First-principles data

Tl2LiGaF6 (space group Fm-3m) / rMGGAC / computed smallest direct gap: 4.281 eV
ordered NiS0.5Se0.5 (space group P-4m2) / LAK (remark: doubtful: the gap is so narrow that the bands may be crossed or inverted) / computed smallest direct gap: 0.124 eV
AlSCl (space group R3m), uniaxial strain ε = -0.8% along [11-20] / HSE06+D3 / computed smallest direct gap: 5.234 eV / median energy of the optical transitions: 9.383 eV / energy relative to the unstrained cell: 0.400 meV/atom / uniaxial stress, positive in tension: -0.669 GPa
aluminium titanate (space group Pnnm), +3% (010) biaxial strain, out-of-plane dimension fixed / HSE06 / computed smallest direct gap: 5.535 eV / mean in-plane stress, positive in tension: 9.846 GPa
Ca2Zn3S3Te2 (space group R3m) / B3LYP / computed smallest direct gap: 1.769 eV
monoclinic HfO2 (space group P21/c), -0.75% biaxial strain in the (001) plane / GW (G₀W₀@PBE) / computed smallest direct gap: 5.756 eV; vs experimental value: unstrained HfO2 (monoclinic, P21/c): smallest direct gap = 5.61 eV (powder, 300 K, diffuse reflectance)
delafossite YCuO2 (space group R-3m) / HSE06 / computed smallest direct gap: 4.068 eV
SnPt2S3Se3 (space group P3m1), (0001) biaxial strain, ε = -2.4% / evGW0@r2SCAN / computed smallest direct gap: 1.831 eV
Ga3N2P (space group R32) / TASK / computed smallest direct gap: 3.200 eV
C10H6S2 (space group P-1), under 0.5 GPa pressure / GW (G₀W₀@r2SCAN) / computed smallest direct gap: 4.428 eV
YLiO2 (space group P63/mmc) / RS-DDH / computed smallest direct gap: 5.894 eV / median energy of the optical transitions: 11.52 eV
ordered Mg0.4Zn0.6S0.2Se0.8 (space group R3m) / r2SCAN / computed smallest direct gap: 2.167 eV
H3PO4 (space group Cm) / rev-vdW-DF2 / computed smallest direct gap: 6.030 eV
Sn2PtS6 (space group C2/m), (001) biaxial strain, ε = -0.5% / optPBE-vdW / computed smallest direct gap: 1.502 eV
lutetium disilicate (space group Fd-3m), lattice fixed to that of Sc2Si2O7 / HSE06 / computed smallest direct gap: 7.359 eV; vs experimental value: unstrained Lu2Si2O7 (C2/m): optical gap = 7.15 eV (10 K, exciton peak in synchrotron VUV luminescence excitation)
C4H8N2O4 (space group C2/m), +2.4% shear strain between [100] and [010] / DD-RSH-CAM / computed smallest direct gap: 7.262 eV
CaWO4 (space group I41/a) / HSE06 / computed smallest direct gap: 5.594 eV / median energy of the optical transitions: 10.08 eV
Sr2BaPBi (space group P4/mmm) / M06-SX (remark: doubtful: the gap is so narrow that the bands may be crossed or inverted) / computed smallest direct gap: 0.135 eV
lead(II) metavanadate (space group P-31m) / rSCAN / computed smallest direct gap: 0.928 eV; vs experimental value: PbV2O6 (Pnma): band gap = 2.6 eV
ordered In0.5Al0.5Te (space group Cm), uniaxial strain ε = +1.5% along [100] / HSE06 / computed smallest direct gap: 0.997 eV / energy relative to the unstrained cell: 0.894 meV/atom / uniaxial stress, positive in tension: 0.594 GPa
C2N2S3 (space group Pnma), under 8 GPa pressure / HSE06+D3 / computed smallest direct gap: 3.400 eV
Pb3SiO5 (space group I4/mcm), lattice fixed to that of Ba3SiO5 / RS-DDH / computed smallest direct gap: 2.920 eV
Sc2GeO4 (space group Fd-3m) / DD-PBE0 / computed smallest direct gap: 3.711 eV
ordered Ba0.5Ca0.5AgAs (space group P-3m1), uniaxial strain ε = -1.5% along [11-20] / r2SCAN0 / computed smallest direct gap: 1.387 eV